DFT results

According to SevenNet-l3i5 (machine-learned potential), AgIn3P2Te2 (space group P-4m2) has an E_f of -0.2 eV/atom.

According to r²SCAN, rhombohedral La2NiCdO6 (space group R-3) (R-3 configuration, 50% heteroatomic pairs) has an E_f of -2.4 eV/atom.

According to r²SCAN, Gd3O (space group P6322) has a K0 of 65 GPa.

According to HSE06, rhombohedral Sc4Ag2HgAl (space group R-3m) (remark: doubtful: differences from other cells or methods may come from unequal k-meshes, smearings or other settings) has an isotropic shear modulus μ (Hill approximation) of 35.81 GPa, an isotropic Young's modulus in the Voigt–Reuss–Hill (VRH) scheme of 94.15 GPa, a C11 of 151.7 GPa, a C12 of 59.26 GPa, a C13 of 43.29 GPa and a C33 of 167.0 GPa.

According to PBEsol+DMFT, rhombohedral TaRu3O8 (space group R-3) has a maximum PM-phase persistent d-shell moment of 1.059 μB, a largest instantaneous d-shell moment m_inst of 1.732 μB and a quasi-particle mass in units of the bare band mass of 2.840.

According to PBEsol, monoclinic Ba3Ag2Bi4 (space group C2/m) (with the lattice vectors of Ba3Ag2Sb4) has a calculated energy band gap of 0.0 eV.

At the LDA level, trigonal Sn2Zr2S7Se (space group P3m1) shows an electron effective mass m* of 0.58 m₀.

According to PBEsol, hexagonal TaRh3 (space group P63/mmc) (with the lattice vectors of TaCo3) has a C33 of 1247 GPa, a C44 of 262.2 GPa, a Poisson's ratio from the Hill-averaged bulk and shear moduli of 0.314, a vL (polycrystal) of 7.918 km s⁻¹, an isotropic aggregate VS of 4.122 km s⁻¹ and a Debye temperature derived from elastic moduli of 607.5 K.

According to PBEsol, orthorhombic Mg4NiRhFe2Sb4 (space group I222) has an E_f of -0.3 eV/atom.

At the PBEsol level, monoclinic CoAgRu6 (space group P2/m) shows a unit-cell parameter a of 4.626 angstrom, a unit-cell edge length b of 2.665 angstrom, a lattice parameter c of 8.864 angstrom, a density ρ of 11.94 g/cm³, an average distance from each atom to its closest neighbor of 2.617 angstrom and an interaxial angle β in the conventional cell of 100.2 °.

At the r²SCAN level, orthorhombic Sn2Pb2SeTe3 (space group Cmmm) (at a pressure of 3 GPa) shows a calculated energy band gap of 0.0 eV.

According to PBEsol, monoclinic Cd5HgS3TeSe2 (space group Cm) has a calculated energy band gap of 0.2 eV.

At the TASK level, rhombohedral ZnHfO3 (space group R-3c) shows an electron effective mass m* of 0.43 m₀.

At the optB86b-vdW level, L12 AgCu3 (space group Pm-3m) shows a volume of 13 A^3/atom.

According to PET-OMat-S (machine-learned potential), tetragonal Fe5Sn4Si (space group P4/mmm) (remark: without LO-TO splitting) has a highest Γ-point phonon frequency of 300 1/cm.

At the PBEsol level, tetragonal Nb2Mn4GeSi (space group P4/mmm) shows a total magnetic moment per atom of 0.2 μ_B/atom.

According to HSE06, orthorhombic Si5Ge4Sn (space group Imm2) (at a pressure of 6 GPa) has a calculated energy band gap of 0.5 eV.

According to B1WC, rhombohedral TiHf2S3Se3 (space group R3) has a calculated energy band gap of 1.1 eV.

As measured, C4O2S4 (P21/c) at ambient pressure has a volume of 17.27 Å³/atom (293 K, diffraction). According to HSE06+D3, monoclinic C4O2S4 (space group P21/c) (at a pressure of 1 GPa) has a volume of 16 A^3/atom.

According to LDA, trigonal VPt2S2Se4 (space group P-3m1) (treated as non-magnetic) (remark: doubtful: it includes the strain energy of another functional's geometry) has an energy relative to the ferromagnetically initialized configuration of 217.8 meV per V atom.

At the PBE0 level, monoclinic CoAsO4 (space group C2/m) shows a calculated energy band gap of 4.9 eV.

At the PET-OMat-S (machine-learned potential) level, Ti3Co2Si3 (space group Cmcm) shows an isotropic shear modulus μ (Hill approximation) of 86.89 GPa, an isotropic Young's modulus in the Voigt–Reuss–Hill (VRH) scheme of 221.9 GPa, a Poisson's ratio from the Hill-averaged bulk and shear moduli of 0.277, a vL (polycrystal) of 7.314 km s⁻¹, an isotropic aggregate VS of 4.062 km s⁻¹ and a Debye temperature derived from elastic moduli of 563.9 K.

According to PBEsol+DMFT, NbCrF6 (space group P4/mmm) (on the lattice of NbMoF6) has a maximum PM-phase persistent d-shell moment of 3.918 μB and a largest instantaneous d-shell moment m_inst of 3.947 μB.

When SiS2 (I-42d) is measured, the volume is 21.34 Å³/atom (diffraction). At the LDA level, SiS2 (space group I4/mcm) shows a volume of 24 A^3/atom.